Cd2SSe [P3m1], -1.5% biaxial strain in the (0001) plane by PBEsol (remark: without LO-TO splitting) → ω_max(Γ) 270 cm-1
Co2Ni2GeSi3 [Pm] by PET-OMat-S (machine-learned potential) (remark: without LO-TO splitting) → ω_max(Γ) 399 cm-1
AgCo2Sn [F-43m, no. 216] by MACE-MPA-0 (machine-learned potential) (remark: without LO-TO splitting) → ω_max(Γ) 183 cm-1
NaKH2S2 [Pccm, no. 49] by PET-OMat-S (machine-learned potential) (remark: doubtful: it relaxed to a cell whose proportions differ from the given one's by over 8%; without LO-TO splitting) → ω_max(Γ) 2583 cm-1
Be3La2P4 [P-6m2, no. 187], -0.75% biaxial strain in the (0001) plane by PBE+D3 (remark: doubtful; without LO-TO splitting) → ω_max(Γ) 689 cm-1
thorianite (ThO2), +1.8% shear strain between [001] and [110] by PBEsol (remark: without LO-TO splitting) → ω_max(Γ) 452 cm-1; vs lab value: unstrained ThO2 (Fm-3m): highest zone-centre phonon = 465.7 cm⁻¹ (Raman)
MnSe [Fm-3m, no. 225] by PBEsol (remark: not the ground state; without LO-TO splitting) → ω_max(Γ) 191 cm-1
HgZn5STe5 [P3m1, no. 156] by PBEsol (remark: without LO-TO splitting) → ω_max(Γ) 308 cm-1
B2 NiSi [Pm-3m, no. 221] by PET-OMat-S (machine-learned potential) (remark: without LO-TO splitting) → ω_max(Γ) 223 cm-1; vs lab value: NiSi (Pnma): highest zone-centre phonon = 398 cm⁻¹ (film, Raman scattering at room temperature)
wurtzite ZnTe [P6_3mc, no. 186], -1% uniaxial strain along [0001] by PBEsol (remark: without LO-TO splitting) → ω_max(Γ) 188 cm-1; vs lab value: unstrained ZnTe (zinc blende, F-43m): highest zone-centre phonon = 177 cm⁻¹ (single crystal, 300 K, off-resonance Raman)
NbWS4, two-dimensional crystal, +0.8% biaxial strain in its plane by MACE-MPA-0 (machine-learned potential) (remark: without LO-TO splitting) → ω_max(Γ) 378 cm-1
HfMoN [P3m1, no. 156] by PBEsol (remark: without LO-TO splitting) → ω_max(Γ) 576 cm-1
Pb6ZnS7 [R-3m, no. 166] by MACE-MPA-0 (machine-learned potential) (remark: without LO-TO splitting) → ω_max(Γ) 272 cm-1
Sn2Si4CGe5 [P1, no. 1] by GFN1-xTB (tight binding) (remark: without LO-TO splitting) → ω_max(Γ) 710 cm-1
EuZrC4 [C2/m, no. 12] by SevenNet-0 (machine-learned potential) (remark: doubtful: it relaxed to a cell whose proportions differ from the given one's by over 8%; without LO-TO splitting) → ω_max(Γ) 1637 cm-1
PbFCl-type BaFCl by r2SCAN (remark: without LO-TO splitting) → ω_max(Γ) 286 cm-1
MoSe2, two-dimensional crystal by Stillinger-Weber (force field) (remark: without LO-TO splitting) → ω_max(Γ) 403 cm-1
hexagonal close-packed Ru, +2.25% biaxial strain in the (0001) plane, other dimensions held by optB86b-vdW (remark: without LO-TO splitting) → ω_max(Γ) 245 cm-1
SiGe [P6_3mc, no. 186], -3% biaxial strain in the (0001) plane by LDA (remark: without LO-TO splitting) → ω_max(Γ) 526 cm-1; vs lab value: Si0.5Ge0.5 (diamond-type random alloy, Fd-3m): highest zone-centre phonon = 490 cm⁻¹ (film, 300 K, Raman scattering)
FeCr2Te4 [Fd-3m] by MACE-MPA-0 (machine-learned potential) (remark: without LO-TO splitting) → ω_max(Γ) 241 cm-1
Na2NiO2 [Immm, no. 71], +3% uniaxial strain along [100] by r2SCAN (remark: without LO-TO splitting) → ω_max(Γ) 604 cm-1
orthorhombic perovskite BaTiO3, -1.5% biaxial strain in the (010) plane by PBEsol (remark: without LO-TO splitting) → ω_max(Γ) 502 cm-1; vs lab value: unstrained BaTiO3 (Amm2): highest zone-centre phonon = 532 cm⁻¹ (Raman scattering)
ZrNbN2 [P4/mmm], -3% uniaxial strain along [110] by PET-OMat-S (machine-learned potential) (remark: without LO-TO splitting) → ω_max(Γ) 556 cm-1
Ta6WC7 [C2/m, no. 12] by MACE-MPA-0 (machine-learned potential) (remark: without LO-TO splitting) → ω_max(Γ) 610 cm-1
Co2FeCd [Fm-3m, no. 225] by SevenNet-0 (machine-learned potential) (remark: without LO-TO splitting) → ω_max(Γ) 205 cm-1
Al4TeSeS2 [P3m1, no. 156] by rVV10 (remark: without LO-TO splitting) → ω_max(Γ) 446 cm-1
Hg3S2Se [P3m1], at 4 GPa by PBE (remark: without LO-TO splitting) → ω_max(Γ) 280 cm-1
rock-salt RbBr [Fm-3m], +3% biaxial strain in the (110) plane, other dimensions held by PBE (remark: without LO-TO splitting) → ω_max(Γ) 69 cm-1; vs lab value: RbBr (Fm-3m): highest zone-centre phonon = 88 cm⁻¹ (film, far-infrared transmission)
2H-SnS2 [P-3m1, no. 164], +0.5% uniaxial strain along [1-100] by PBE+D3(BJ) (remark: without LO-TO splitting) → ω_max(Γ) 333 cm-1; vs lab value: unstrained SnS2 (P-3m1): highest zone-centre phonon = 339 cm⁻¹ (single crystal, room-temperature far-infrared reflectivity)
La2MnAlO6 [P4/mmm, no. 123] by PET-OMat-S (machine-learned potential) (remark: without LO-TO splitting) → ω_max(Γ) 679 cm-1
Pt3Au [Pm-3m, no. 221] by PBEsol (remark: without LO-TO splitting) → ω_max(Γ) 186 cm-1
YSc2Ga3N6 [Cm, no. 8] by PET-OMat-S+D3(BJ) (machine-learned potential) (remark: without LO-TO splitting) → ω_max(Γ) 683 cm-1